Calculated properties

DFT (r2SCAN) gives stannite Cu<sub>2</sub>HgSiTe<sub>4</sub> a calculated band gap E<sub>g</sub> of 0.3 eV.
rev-vdW-DF2 gives Cs2PbPdCl6 (space group Fm-3m) a density of states within about 0.4 eV of the Fermi energy of 0.368 states/eV per atom.
DFT-PBEsol predicts that Ti2NiAs (space group P-1) (remark: doubtful: it relaxed to a cell whose proportions differ from the given one's by over 8%) has a density of states within about 0.4 eV of the Fermi energy of 0.861 states/eV per atom.
DFT (LDA) predicts that a substitutional zinc impurity at the gold site (6-fold site) in YPdAu<sub>4</sub> (space group R3m, No. 160) (substitution level 1/16) has a density of states within about 0.4 eV of the Fermi energy of 0.417 states/eV per atom.
In experiments on CdAs2 (I4122), the formation enthalpy is -23.4 kJ/mol (emf of a molten-salt cell). PET-OMAD-S (machine-learned potential) predicts that CdAs<sub>2</sub> (space group P4<sub>1</sub>2<sub>1</sub>2, No. 92) has a formation energy from the elements of 0.0 eV per atom.
WC predicts that the neutral oxygen vacancy (site 4 of 4) in ZnV<sub>2</sub>O<sub>4</sub> (space group R3m, No. 160) (28-atom supercell, elemental reference states) (remark: doubtful: it includes the strain energy of another functional's geometry) has an E<sub>f</sub> of 5.3 eV.
revTPSS gives the (110) face of NaSrAs (space group F-43m, No. 216) (film 12.6 angstroms in thickness) (remark: doubtful: it includes the strain energy of another functional's geometry) a surface energy per unit area of 0.5 J/m^2.
DFT (r2SCAN) gives PbGaF<sub>5</sub> (space group C2/c, No. 15) (remark: doubtful: it relaxed to a cell whose proportions differ from the given one's by over 8%) a cell volume per atom of 15 Å³/atom.
DFT-PBEsol gives TiGeO4 (space group I41/a) a B<sub>0</sub> of 215 GPa.
MS-PBEl gives YScSb (space group P4/nmm, No. 129) a calculated band gap E<sub>g</sub> of 0.0 eV.
DFT (r2SCAN) gives La3Pt2NiIn3 (space group P-62m) an a-axis length of 7.687 Å, a length of lattice vector c of 4.124 Å, a volumetric mass density of 9.520 g/cm3, an average nearest-neighbour interatomic distance of 2.920 Å and an average distance d<sub>avg</sub> from Ni to the 6 nearest atoms of 2.738 Å.
r2SCAN+rVV10 gives Nb<sub>2</sub>Ir<sub>2</sub>GaBi (space group I-42d, No. 122) a formation energy from the elements of -0.5 eV per atom.
DFT-PBEsol predicts that CaY<sub>2</sub>Cu<sub>6</sub> (space group P6/mmm, No. 191) has a density of states within about 0.4 eV of the Fermi energy of 0.566 states/eV per atom.
In experiments on Pb3O4 (P42/mbc), the band gap is 2.25 eV (red lead). PBE0-1/3 predicts that Pb<sub>3</sub>O<sub>4</sub> (space group P4<sub>2</sub>/mbc, No. 135) has a calculated widest DOS gap near the Fermi level E<sub>F</sub> of 3.386 eV and a calculated energy gap between occupied and unoccupied states of 3.386 eV.
DFT-PBEsol predicts that the (110) surface of SrCa2Au3 (space group P4/mmm) (10.3 Å film) has an electron work function of 2.7 eV.
DFT (r2SCAN) predicts that a substitutional bismuth impurity at the antimony site (site 2 of 3) in In<sub>5</sub>AlSb<sub>6</sub> (space group P-4m2, No. 115) (substitution level 1/24) has a substitution energy of 0.4 eV.